compound; space group; case; theory; remark; result; experiment
Ni₂ZrSi₂; I4/mmm, #139; -; DFT-PBEsol; -; "C33 293.7 GPa; C44 103.7 GPa; Hill-averaged Poisson ratio 0.295; longitudinal sound speed in the polycrystalline material 6.798 km/s; aggregate shear-wave velocity VS 3.668 km/s; elastic Debye temperature θD 512.9 K"; -
Al; -; ε_biax = +0.75% in the (001) plane; PBE+D4; doubtful: the k-mesh, or the interpolation on it, may be too coarse; "strain energy per atom 1.293 meV atom⁻¹; average in-plane stress (tensile positive) 1.661 GPa"; -
BAs; P6̄m2, #187; -; GFN1-xTB (tight binding); -; mean atomic volume 17.3 Å³/atom; BAs (F-43m): volume = 13.63 Å³/atom (diffraction)
VAs; P6₃/mmc, #194; -; DFT-r2SCAN; -; mean atomic volume 15.1 Å³/atom; -
face-centered cubic Ti; -; -; DFT-PBEsol; -; "C44 59.22 GPa; Hill-averaged Poisson ratio 0.353; longitudinal sound speed in the polycrystalline material 5.865 km/s; aggregate shear-wave velocity VS 2.796 km/s; elastic Debye temperature θD 367.1 K"; "Ti (P63/mmc): Poisson's ratio = 0.34 (>99% pure), longitudinal speed of sound = 6.1 km/s (isotropic), transverse speed of sound = 3000 m/s (mean value); Ti (α, A3, P63/mmc): Debye temperature = 415 K"
zinc-blende CdS; F4̄3m, #216; under an applied pressure of 0.5 GPa; WC; -; calculated direct band gap 1.002 eV; CdS (cubic, F-43m) at ambient pressure: band gap = 2.5 eV (298 K)
ZnSiN2; P3m1; +2% biaxial strain in the (0001) plane; DFT-PBEsol; -; relative change in the (0001) interplanar spacing -0.910 %; -
fluorite-type PtAl₂; Fm3̄m, #225; ε_biax = +1.6% in the (110) plane; DFT-PBE; -; "D(E) averaged from about 0.2 eV below to about 0.2 eV above EF 0.401 states/eV per atom; average vF 9.715 10⁵ m/s; strain energy per atom 4.717 meV atom⁻¹; average in-plane stress (tensile positive) 2.321 GPa"; -
zinc-blende CdTe; F-43m; +2.4% biaxial strain in the (001) plane; DFT-PBE; -; effective mass of electrons 0.05 mₑ; unstrained CdTe (zincblende, F-43m): electron mass = 0.11 m_e (300 K)
hexagonal CdSe; -; ε_biax = -2% in the (0001) plane; r²SCAN+rVV10; -; directionally averaged hole effective mass (harmonic mean) 0.258 mₑ; unstrained CdSe (P63mc): hole mass = 0.6 m_e
defect chalcopyrite CdAl₂S₄; -; -; DFT-PBEsol; -; mean atomic volume 22.1 Å³/atom; volume = 22.82 Å³/atom (diffraction)
Ti₂Cd; I4/mmm, #139; ε_biax = -0.8% in the (001) plane; vdW-DF-C09; -; "D(E) averaged from about 0.2 eV below to about 0.2 eV above EF 0.610 states/eV per atom; average vF 2.980 10⁵ m/s; strain energy per atom 1.119 meV atom⁻¹; average in-plane stress (tensile positive) -1.445 GPa"; -
SnSi₃; P4̄m2, #115; -; DFT-r2SCAN; -; "unit cell dimension a 4.032 Å; cell length c 5.754 Å; volumetric mass density 3.603 g/cc; mean distance to the closest neighbouring atom 2.438 Å; minimum first-shell distance around Si 2.397 Å; maximum distance from Si to its first-shell neighbors 2.561 Å"; -
Pt₃Ir; P6̄m2, #187; -; DFT-r2SCAN; -; mean atomic volume 15.1 Å³/atom; -
ZrNbC₂; P4/mmm, #123; -; DFT (LDA); -; mean atomic volume 11.5 Å³/atom; -
V₃N; P6₃22, #182; -; DFT-PBEsol; -; D(E) averaged from about 0.2 eV below to about 0.2 eV above EF 1.120 states/eV per atom; -
Sr₃CaTe₄; Pm3̄m, #221; -; PET-OMAD-S (machine-learned potential); -; formation enthalpy -1.71 eV atom⁻¹; -
Na₃ScIn₂S₆; C2/m, #12; -; PET-OMAD-S (machine-learned potential); -; mean atomic volume 20.5 Å³/atom; -
Ta₃HfC₄; P4/mmm, #123; -; PET-OMAD-S (machine-learned potential); -; "C44 116.2 GPa; Hill-averaged Poisson ratio 0.263; longitudinal sound speed in the polycrystalline material 5.946 km/s; aggregate shear-wave velocity VS 3.370 km/s; elastic Debye temperature θD 498.4 K"; -
zinc-blende BeS; -; under uniaxial strain of +1% in the [110] direction, other dimensions fixed; GW (G0W0 from LDA); -; calculated direct band gap 7.263 eV; -
W; Im-3m; -1% biaxial strain in the (001) plane; DFT-PBEsol; -; mean atomic volume 15.5 Å³/atom; unstrained W (Im-3m): volume = 15.85 Å³/atom (298 K, diffraction)
K₄ZnAs₂; R3̄m, #166; -; DFT-PBE; -; mean atomic volume 37.2 Å³/atom; volume = 36.67 Å³/atom (293 K, diffraction)
B2 ZrRu; -; ε_biax = +3% in the (001) plane; DFT-PBEsol; doubtful; average vF 5.503 10⁵ m/s; -
B2 RuSi; -; -; PW91; -; mean atomic volume 12.7 Å³/atom; -
Si₂N₂O; Cmc2₁, #36; under an applied pressure of 1.5 GPa; DFT-PBEsol; -; "minimum optical phonon frequency ω_min at the Γ point (imaginary modes negative) 184.9 cm⁻¹; orientation-averaged phonon thermal conductivity at 300 K 76.36 W m-1 K-1; mean κ_lat of the monoisotopic crystal at T = 300 K 77.50 W m-1 K-1"; -
rock-salt BaO; Fm-3m; -; DFT-PBE; without LO-TO splitting; highest Γ-point phonon frequency 87 cm⁻¹; highest zone-centre phonon = 146 cm⁻¹ (infrared TO mode)
ZrWTi₂C₄; I4̄m2, #119; -; DFT-PBEsol; -; mean atomic volume 10.6 Å³/atom; -
SrZn₂Sb₂; P3̄m1, #164; -; DFT-PBEsol; without LO-TO splitting; highest Γ-point phonon frequency 173 cm⁻¹; -
RhPt; P4/mmm, #123; -; PET-OMAD-S (machine-learned potential); -; mean atomic volume 14.2 Å³/atom; -
Si2GeSn; P-4m2; -1% biaxial strain in the (001) plane; DFT-r2SCAN; -; relative change in the (001) interplanar spacing 0.744 %; -
MgZnSe₂; P3m1, #156; -; DFT (LDA); -; elastic Debye temperature θD 252.3 K; -
normal spinel MgAl₂O₄; -; under uniaxial strain of -3% in the [001] direction, other dimensions fixed; DFT-PBEsol; -; effective mass of electrons 0.38 mₑ; -